Simulation summary

crystal & symmetry & case & method & remark & result & measured \\
\hline
TiPdAgSi & F-43m & - & SCAN & - & calculated band gap 0.00 eV & - \\
InGa$_4$N$_5$ & R3m & strained +4.5% in shear between [11-20] and [1-100] & GGA-PBE & - & hole mass (harmonic mean over directions) 0.309 m_e; energy relative to the unstrained cell 7.833 meV/atom; shear stress 4.416 GPa & - \\
WSTe & - & sheet & PET-OMat-S (machine-learned potential) & - & mean in-plane Young's modulus of the sheet 102.9 N/m & - \\
GaAlN$_2$ & P3m1 & biaxially strained by -0.5% in the (0001) plane & r²SCAN & - & volume 11.0 Å³/atom & - \\
Mg$_4$SiGe & R-3m & - & PBE+D3 & - & calculated smallest direct gap 0.887 eV & - \\
NaAg$_2$SbTe$_4$ & I-42m & - & HSE06@PBE & - & calculated smallest direct gap 0.848 eV & - \\
TaNbO$_5$ & I4mm & pressure: 8 GPa & GGA-PBE & - & lattice constant a 5.244 Å; lattice constant c 9.249 Å; density 4.621 g/cm³; mean distance to the nearest neighbour 1.883 Å; shortest distance from O to its first shell of neighbours 1.855 Å; longest distance from O to its first shell of neighbours 1.915 Å & - \\
BiVSe$_4$ & P2$_1$/m & initialized in the P21 phase & LDA & doubtful & mean electron mass 1.13 m_e & - \\
MnFe$_2$ & C2/m & - & GGA-PBEsol & - & lattice constant a 7.715 Å; lattice constant b 3.441 Å; lattice constant c 2.450 Å; density 8.910 g/cm³; mean distance to the nearest neighbour 2.415 Å; β of the conventional cell 107.3 ° & - \\
ZnGeSi₂N₄ & I4̄ & - & PET-OMat-S (machine-learned potential) & without LO-TO splitting & top optical phonon 860 cm-1 & - \\
In$_3$GaO$_6$ & R3 & +2% equibiaxial strain in (0001), other strain components zero & r²SCAN & - & mean electron mass 0.18 m_e & - \\
Ba$_2$SnO$_4$ & I4/mmm & - & GGA-PBEsol & - & volume 16.5 Å³/atom & volume 16.17 Å³/atom (diffraction) \\
CuSnO$_2$ & P4/nmm & - & rev-vdW-DF2 & - & density of states within about 0.2 eV of the Fermi level 0.380 states/eV per atom & - \\
Sc2AlN3 & Imm2 & on the lattice of In2AlN3 & LAK & - & calculated band gap 2.99 eV & - \\
SiGe & Pmma & - & r²SCAN & - & volume 21.3 Å³/atom & - \\
MoSn$_2$ & P6$_2$22 & - & r²SCAN & - & lowest optical phonon at the zone centre (negative if imaginary) 86.89 cm⁻¹ & - \\
Ni & Fm-3m & - & GGA-PBE & - & elastic constant C12 157.3 GPa; elastic constant C44 126.8 GPa; largest spin moment on one atom 0.601 μB; Poisson's ratio (Hill average) 0.296; longitudinal speed of sound in a polycrystal 5.974 km/s; transverse speed of sound in a polycrystal 3.218 km/s & C12 147.3 GPa (fcc), C44 125 GPa (fcc), ordered moment 0.6 μB (fcc, for Ni, 0 K, neutron diffraction), Poisson's ratio 0.31 (fcc), longitudinal speed of sound 6040 m/s, or 6.04 km/s (298 K), transverse speed of sound 3 km/s (isotropic) \\
TiTaN$_2$ & P-6m2 & pressure: 4 GPa & LDA & - & density of states within about 0.2 eV of the Fermi level 0.422 states/eV per atom; mean Fermi velocity 3.987 10⁵ m/s & - \\
NbRu$_2$Mo & P4mm & - & GGA-PBEsol & - & volume 15.2 Å³/atom & - \\
BaPbHf2O6 & P4/mmm & +1.8% shear strain between [100] and [001] & GLLB-SC & - & calculated smallest direct gap 6.243 eV & - \\
3C-GaP & - & strained +1.5% in shear between [110] and [001] & PBE+D3(BJ) & - & calculated smallest direct gap 1.824 eV & unstrained GaP (zincblende, F-43m): smallest direct gap 2.78 eV (300 K, at zone centre) \\
α-MoSi$_2$ & - & pressure: 3 GPa & GGA-PBEsol & - & change in volume -1.330 % & - \\
BAl$_3$N$_4$ & Cm & - & PBE0 & - & calculated smallest direct gap 5.621 eV & - \\
TaNb$_5$N$_6$ & Cm & - & PET-OMAD-S (machine-learned potential) & - & energy of formation -1.33 eV/atom & - \\
CoAl & R-3m & R-3m-ordered & LDA & - & net moment 0.40 μB/atom & - \\
rock-salt ScS & Fm-3m & - & optB88-vdW & - & bulk modulus 104 GPa & - \\
InGa3As4 & P3m1 & - & GGA-PBEsol & - & volume 24.1 Å³/atom & - \\
InGaP$_2$ & P3m1 & - & GW (G₀W₀@PBE) & - & calculated smallest direct gap 1.380 eV & Ga0.5In0.5P (alloy, F-43m): band gap 1.9 eV (298 K, direct, random alloy (disordered Ga/In)) \\
MgPbSn & Fmmm & - & r²SCAN & - & energy of formation 0.01 eV/atom & - \\
W$_3$MoGe$_2$Si$_6$ & C2/m & - & PET-OMat-S (machine-learned potential) & - & bulk modulus 200 GPa & - \\
CuAu-ordered Ga$_2$AsSb & - & - & r²SCAN & without LO-TO splitting & top optical phonon 245 cm-1 & - \\
Sn$_3$SiO$_8$ & Pmm2 & - & PBE+D3(BJ) & - & hole mass (harmonic mean over directions) 1.823 m_e & - \\